First-principles data

PBEsol gives Ba2CuB2O6 (R-3m) a theoretical E_gap of 0.00 eV.
r2SCAN gives Mo2Cr2C3 (molybdenum chromium carbide) (C2/m, #12) (under uniaxial strain of -0.75% in the [010] direction) a theoretical E_gap of 0.00 eV.
HSE06+D3(BJ) predicts that C18H14O2S2 (P-1, #2) (under 2 GPa) has a theoretical E_gap of 1.15 eV.
rVV10 predicts that C6H10INO2 (P-1, #2) (remark: doubtful: the cell isn't fully relaxed) has a theoretical E_gap of 3.39 eV.
HSE06+D3 predicts that C6H11NO5 (P1) (at 1 GPa) has a theoretical E_gap of 6.53 eV.
MS2 predicts that NiAs-type ScTe (P63/mmc) (-2.4% uniaxial strain along [11-20]) has a theoretical E_gap of 0.00 eV.
LAK predicts that Ge6SSe2Te3 (C2/m, #12) (remark: doubtful: this method may have relaxed the cell to another structure than the given one) has a theoretical E_gap of 0.17 eV.
LDA gives Li2TlCl5 (I4mm) a theoretical E_gap of 2.05 eV.
optB88-vdW gives CoAg (P3m1) a theoretical E_gap of 0.00 eV.
evGW0@r2SCAN predicts that cyclododecasulfur (S) (ε_biax = +1.6% in the (010) plane) has a theoretical E_gap of 3.88 eV. In experiments on unstrained S (orthorhombic, Fddd), the band gap is 2.6 eV.
PBEsol gives ZrTiPt10P2 (zirconium titanium platinum phosphide) (I4/mmm, #139) (in the TiAlPt10P2 lattice) a theoretical E_gap of 0.00 eV.
HSE06 predicts that β-CrPO4 (spin-restricted) has a theoretical E_gap of 0.00 eV.
DD-r2SCANH gives YOI (R-3m, #166) a theoretical E_gap of 3.88 eV.
PBEsol+DMFT gives TiMnRh2 intermetallic (P4/mmm, #123) (in the TiMnCo2 lattice) a theoretical E_gap of 0.00 eV.
HSE06 predicts that CdHg2ZnS4 (cadmium mercury zinc sulfide) (Ama2, #40) has a theoretical E_gap of 1.32 eV.
r2SCAN predicts that Ba2Bi2O5 (barium bismuth oxide) (Ima2, #46) ((001) biaxial strain, ε_∥ = -4.5%, ε_⊥ = 0) (remark: doubtful: two programs disagree under PBEsol) has a theoretical E_gap of 1.29 eV.
PBEsol+DMFT predicts that Fe2P2O7 (C2/m, #12) (remark: doubtful: this method may have relaxed the cell to another structure than the given one) has a theoretical E_gap of 4.12 eV.
GW (G₀W₀@PBE) gives Ca3Ga2O6 (calcium gallium oxide) (I4/mmm, #139) (+2% axial strain along [100] at fixed cross-section) a theoretical E_gap of 2.95 eV.
HSE06 gives 36H-SiC (P3m1, #156) (ε_biax = -2.25% in the (0001) plane) (remark: doubtful: the cell may not be fully relaxed) a theoretical E_gap of 2.58 eV. In the lab, unstrained SiC (6-layer polytype, P63mc) shows a band gap of 3.02 eV (an indirect gap, less the exciton's binding energy, at 4.2 K, by photoluminescence).
r2SCAN predicts that Sn13C (tin carbide) (I-4m2, #119) (under 4 GPa) has a theoretical E_gap of 0.00 eV.
HSE06 gives PtNiCu2Al6 intermetallic (P3m1, #156) a theoretical E_gap of 0.00 eV.
HSE06 predicts that NaGeBiTe3 (P3m1) (+1% uniaxial strain along [0001]) has a theoretical E_gap of 1.40 eV.
HSE06 gives Ag3AsO3 (R3c, #161) (ε_biax = +0.75% in the (0001) plane) a theoretical E_gap of 2.91 eV.
r2SCAN gives Cu4ZrSnTe6 (Cm) a theoretical E_gap of 0.00 eV.
HSE06 gives GaAl2P3 (gallium aluminum phosphide) (P3m1, #156) a theoretical E_gap of 2.15 eV.
LDA gives Ga3AlSe2S2 (P3m1, #156) (under uniaxial strain of +2.4% in the [1-100] direction) a theoretical E_gap of 1.18 eV.
LDA gives Ta2Nb9 intermetallic (C2/m, #12) a theoretical E_gap of 0.00 eV.
r2SCAN gives PtAuAg2 intermetallic (R-3m, #166) a theoretical E_gap of 0.00 eV.
PBEsol gives BaCuPS4 (I-4, #82) (ε_biax = +3% in the (001) plane) a theoretical E_gap of 1.88 eV.
r2SCAN gives Na2AuCoO4 (sodium gold cobalt oxide) (Pm, #6) (ε_biax = -2% in the (100) plane) a theoretical E_gap of 1.51 eV.
HSE06 predicts that Ba5Sr3Ca2Zn2 intermetallic (I4mm, #107) (I4mm-ordered, unlike-pair fraction 47%) has a theoretical E_gap of 0.00 eV.
HISS predicts that In3PBi2 (P4/mmm, #123) has a theoretical E_gap of 0.00 eV.